crystal, space group, system, method, theoretical band gap [eV], measured
AuPdSn2, P-3m1, -, DFT-PBEsol, 0.00, -
Ba2OI2, Ibam, -, PBE+D3, 3.08, -
NaNO2, Imm2, -, HSE06@PBE, 4.35, "optical gap 3.22 eV (77 K, optical absorption onset)"
FeCo2Se4, C2/m, -, DFT-PBE, 0.00, -
In2Ga2AlSb5, R3m, -, revTPSS, 0.00, -
ZnSiN2, P3m1, "(11-20) surface, 4.6 Å film", HSE06@PBE, 2.46, -
Al2Pd3, I4/mmm, "(110) surface plane, 8.7 Å film", DFT-PBE, 0.00, -
brucite H2MgO2, -, -, hybrid DFT (HSE06), 6.39, -